ordered In0.5Al0.5N (P3m1, No. 156)
functional: DFT-PBE
remark: without LO-TO splitting
highest-frequency Γ mode without LO–TO splitting: 691 cm^-1

InS (R3m, No. 160)
functional: PBE+D4
remark: without LO-TO splitting
highest-frequency Γ mode without LO–TO splitting: 291 cm^-1
experiment: InS (Pnnm): highest zone-centre phonon = 317.6 cm⁻¹ (single crystal, 300 K, Raman scattering)

Zr2As3PS12 (Pm, No. 6), [001]–[010] shear strain: +1.5%
functional: r2SCAN+D3(BJ)
remark: without LO-TO splitting
highest-frequency Γ mode without LO–TO splitting: 631 cm^-1

Zr2CuSe4 (Fd-3m, No. 227)
functional: PET-OMAD-S (machine-learned potential)
remark: without LO-TO splitting
highest-frequency Γ mode without LO–TO splitting: 256 cm^-1

ZrVO4 (P-4m2)
functional: PET-OMat-S (machine-learned potential)
remark: without LO-TO splitting
highest-frequency Γ mode without LO–TO splitting: 645 cm^-1

Au2In (I4/mmm, No. 139), using the Au2Al cell parameters
functional: DFT-r2SCAN
remark: without LO-TO splitting
highest-frequency Γ mode without LO–TO splitting: 172 cm^-1

TaWMo2 (P2/m)
functional: DFT-PBE
remark: without LO-TO splitting
highest-frequency Γ mode without LO–TO splitting: 234 cm^-1

Cu3TeS3Cl (R3m, No. 160)
functional: DFT-r2SCAN
remark: without LO-TO splitting
highest-frequency Γ mode without LO–TO splitting: 353 cm^-1
experiment: highest zone-centre phonon = 359 cm⁻¹ (powder, Raman)

ordered GaTe0.5Se0.5 (P-3m1, No. 164), uniaxial [1-100] strain of -1.5%
functional: MACE-MPA-0+D3(BJ) (machine-learned potential)
remark: without LO-TO splitting
highest-frequency Γ mode without LO–TO splitting: 275 cm^-1

PbZnCdSn2S5 (I4mm)
functional: PET-OMAD-S (machine-learned potential)
remark: without LO-TO splitting
highest-frequency Γ mode without LO–TO splitting: 322 cm^-1

B1 HfC, (001)-plane biaxial strain: -1%
functional: PET-OMAD-S (machine-learned potential)
remark: without LO-TO splitting
highest-frequency Γ mode without LO–TO splitting: 437 cm^-1

rock-salt RbI (Fm-3m, No. 225)
functional: DFT-PBE
remark: without LO-TO splitting
highest-frequency Γ mode without LO–TO splitting: 65 cm^-1
experiment: RbI (Fm-3m): highest zone-centre phonon = 76 cm⁻¹ (film, far-infrared transmission)

TaSe4 (P4/mcc, No. 124)
functional: PET-OMAD-S (machine-learned potential)
remark: without LO-TO splitting
highest-frequency Γ mode without LO–TO splitting: 222 cm^-1

Pb3HfSn2O9 (Cmmm, No. 65)
functional: MACE-MPA-0 (machine-learned potential)
remark: without LO-TO splitting
highest-frequency Γ mode without LO–TO splitting: 746 cm^-1

Al4P3N (P-43m, No. 215)
functional: DFT (LDA)
remark: without LO-TO splitting
highest-frequency Γ mode without LO–TO splitting: 526 cm^-1

wurtzite AlSb (P63mc), +1.6% biaxial strain in the (0001) plane
functional: DFT-PBEsol
remark: without LO-TO splitting
highest-frequency Γ mode without LO–TO splitting: 313 cm^-1
experiment: unstrained AlSb (F-43m): highest zone-centre phonon = 319 cm⁻¹ (infrared reststrahlen reflectivity)